Task: estimate the r2SCAN+D4 result for Ga2AlN3 (Cmc21).
Answer: calculated band gap 3.25 eV
In the lab, Ga2AlN3 (alloy, P63mc) shows a band gap of 4.09 eV (film, photoluminescence peak).

Q: What does GW (G0W0 from r2SCAN) give for hexagonal CsTlO$_{2}$ (P6$_{3}$/mmc, No. 194)?
A: The calculated band gap is 2.17 eV.

Task: estimate the HSE result for rhombohedral Mg$_{3}$Al$_{2}$S$_{6}$ (R3, No. 146).
Answer: calculated band gap 4.12 eV

Q: What does HSE give for tetragonal Na$_{2}$ZnV$_{2}$O$_{7}$ (P$\bar{4}$2$_{1}$m, No. 113)?
A: The calculated band gap is 5.06 eV.

Q: What does HSE give for PrGaTe2 (Pmc21) (remark: 4f levels left out)?
A: The calculated band gap is 0.00 eV.

Q: What does r2SCAN0 give for CaAl12O19 (P63/mmc)?
A: The calculated band gap is 7.88 eV.

Q: What does HSE give for hexagonal FeInO$_{3}$?
A: The calculated band gap is 3.10 eV.

Task: estimate the HSE result for Cd3Te2S (Cc).
Answer: calculated band gap 1.49 eV

Task: estimate the r2SCAN+rVV10 result for orthorhombic BaCu (Cmcm, No. 63).
Answer: calculated band gap 0.00 eV

Task: estimate the r2SCAN+rVV10 result for tetragonal CeMg(PO$_{4}$)$_{2}$ (I$\bar{4}$m2, No. 119).
Answer: calculated band gap 2.00 eV

Q: What does r²SCAN give for hexagonal ordered Ba$_{0.75}$Ca$_{0.25}$ (P6$_{3}$/mmc, No. 194)?
A: The calculated band gap is 0.00 eV.

Q: What does HSE give for hexagonal Sr$_{2}$Mn$_{2}$Sb$_{2}$O (P6$_{3}$/mmc, No. 194)?
A: The calculated band gap is 1.31 eV.

Q: What does HSE give for trigonal NaAlPH (P3m1, No. 156)?
A: The calculated band gap is 3.03 eV.

Q: What does HSE give for trigonal MnHfI$_{6}$ (P$\bar{3}$1c, No. 163)?
A: The calculated band gap is 2.82 eV.

Task: estimate the HSE result for monoclinic Ba$_{2}$Mg$_{3}$F$_{10}$ (C2/m, No. 12).
Answer: calculated band gap 9.48 eV

Q: What does HSE06 with spin-orbit coupling give for CdC4O4 (I4/mcm)?
A: The calculated band gap is 2.23 eV.

Q: What does HSE give for InGeTe3 (R-3)?
A: The calculated band gap is 1.00 eV.

Task: estimate the r²SCAN result for PdCrO$_{2}$ delafossite.
Answer: calculated band gap 0.00 eV
In the lab, it shows a band gap of 0 eV (a metal, no gap).

Q: What does r²SCAN give for TbFe₄C (terbium iron carbide) (P6/mmm) (remark: 4f levels left out)?
A: The calculated band gap is 0.00 eV.

Q: What does HSE give for tetragonal InAs (P4$_{2}$/mnm, No. 136)?
A: The calculated band gap is 0.55 eV.
In experiments on InAs (F-43m), the band gap is 0.36 eV (300 K).

Q: What does r²SCAN give for trigonal K$_{2}$PtC$_{2}$ (P$\bar{3}$m1, No. 164)?
A: The calculated band gap is 1.08 eV.

Q: What does HSEsol give for MgCd2O3 (Cmc21)?
A: The calculated band gap is 2.20 eV.

Q: What does HSE give for pre-perovskite PbTiO$_{3}$?
A: The calculated band gap is 3.51 eV.

Task: estimate the HSE result for BiScS3 (Pnma).
Answer: calculated band gap 2.34 eV